DFT results

Calculations on Cr₂N (No. 162) with AM05 yield a lattice constant a of 4.716 Å and a lattice constant c of 4.347 Å. As measured, Cr2N (P-31m) has a = 4.75, c = 4.43 Å.

Calculations on Ba6SbB3S12 (P21/c) with r2SCAN+D4 yield a lattice constant a of 12.926 Å, a lattice constant b of 21.152 Å, a lattice constant c of 8.434 Å and a cell angle β of 101.72 degrees.

With BLYP, we obtain for Tl2Cd2(SO4)3 (P213) a lattice constant a of 10.746 Å. In experiments on it, a = 10.385 Å (langbeinite).

With LAK, we obtain for tarapacaite (CrK₂O₄) a lattice constant a of 7.589 Å, a lattice constant b of 5.837 Å and a lattice constant c of 10.291 Å. Experiment gives it a = 5.92 Å (oP28, on the paper's own axes).

With optB86b-vdW, we obtain for IrSe₂ (No. 62) a lattice constant a of 21.127 Å, a lattice constant b of 3.780 Å and a lattice constant c of 5.986 Å. When it is measured, a = 20.94, b = 3.74, c = 5.93 Å (diffraction, on the paper's own axes).

Calculations on PbPt (No. 194) with r2SCANh yield a lattice constant a of 4.306 Å and a lattice constant c of 5.493 Å. Measurements on PbPt (P63/mmc) find a = 4.258, c = 5.467 Å (anti-NiAs type, 298 K).

With DFT-PBE, we obtain for orthorhombic SiS₂ a lattice constant a of 6.360 Å, a lattice constant b of 11.142 Å and a lattice constant c of 5.591 Å. Experimentally, it has a = 5.564 Å (structure determination, on the paper's own axes).

Calculations on Ga₂CaO₄ (No. 33) with DFT-PBE yield a lattice constant a of 10.433 Å, a lattice constant b of 7.860 Å and a lattice constant c of 9.263 Å. Experiment gives it a = 10.189, b = 7.725, c = 9.032 Å (diffraction, on the paper's own axes).

Calculations on NaCl-type SrS with BEEF-vdW yield a lattice constant a of 6.089 Å. As measured, SrS (Fm-3m) has a = 6.02 Å (298 K).

With HSEsol, we obtain for β-FeB a lattice constant a of 5.552 Å, a lattice constant b of 2.944 Å and a lattice constant c of 4.168 Å. In the lab, FeB (Pnma) shows a = 5.493 Å (polycrystal, XRD, on the paper's own axes).

Calculations on RuO₂ (No. 136) with LAK yield a lattice constant a of 4.558 Å and a lattice constant c of 3.151 Å. As measured, it has a = 4.51, c = 3.11 Å (tetragonal).

With LAK, we obtain for face-centered cubic Pb a lattice constant a of 5.204 Å. As measured, it has a = 4.949 Å (293 K).

With r2SCAN+D4, we obtain for monoclinic WNiO₄ a lattice constant a of 4.570 Å, a lattice constant b of 5.647 Å, a lattice constant c of 4.893 Å and a cell angle β of 89.77 degrees. Measurements on WNiO4 (P2/c) find a = 4.599, c = 4.907 Å (monoclinic wolframite, diffraction, on the paper's own axes).

Calculations on elpasolite BiAgCs₂Cl₆ with MS2 yield a lattice constant a of 10.809 Å. As measured, it has a = 10.775 Å (powder X-ray diffraction at room temperature).

Calculations on La3Ni (Pnma) with DFT-HSE06 yield a lattice constant a of 7.157 Å, a lattice constant b of 10.322 Å and a lattice constant c of 6.710 Å.

With DFT-PBE, we obtain for AlSc₂ (No. 194) a lattice constant a of 4.897 Å and a lattice constant c of 6.165 Å. When it is measured, a = 4.888, c = 6.166 Å (Ni2In type, powder, X-ray diffraction).

Calculations on Heusler SnHfRu₂ (No. 225) with RPBE yield a lattice constant a of 6.487 Å.

With HSE06+D3, we obtain for Fe₄O₅ (No. 63) (remark: D3 may have made this false) a lattice constant a of 2.849 Å, a lattice constant b of 9.826 Å and a lattice constant c of 12.476 Å. In the lab, it shows a = 2.896, b = 9.822, c = 12.581 Å (diffraction, on the paper's own axes).

With optB86b-vdW, we obtain for B2 RuTi (No. 221) a lattice constant a of 3.061 Å. In experiments on it, a = 3.06 Å (CsCl type).

With BEEF-vdW, we obtain for Nd3Ga3Ge2O10S3 (P-62c) a lattice constant a of 10.206 Å and a lattice constant c of 7.430 Å. Measurements on it find a = 10.016, c = 7.337 Å (hexagonal, single crystal).

With PBE0, we obtain for tetragonal Zn₃P₂ a lattice constant a of 8.087 Å and a lattice constant c of 11.397 Å. As measured, it has a = 8.097, c = 11.45 Å (tetragonal).

Calculations on MgBaF₄ (No. 36) with MS2 yield a lattice constant a of 4.109 Å, a lattice constant b of 14.539 Å and a lattice constant c of 5.826 Å. As measured, it has a = 4.126, b = 14.518, c = 5.821 Å (orthorhombic BaZnF4 type, single crystal, Cmc21 setting, single-crystal diffraction data from literature, on the paper's own axes).

With vdW-DF3-opt2, we obtain for Tb3Fe5O12 (Ia-3d) a lattice constant a of 12.336 Å. When it is measured, a = 12.434 Å (garnet, 290 K, neutron powder diffraction).

Calculations on calcite-type FeBO₃ with LAK yield a lattice constant a of 4.653 Å and a lattice constant c of 14.668 Å. When it is measured, a = 4.628, c = 14.488 Å (calcite type, 298 K, X-ray powder diffraction).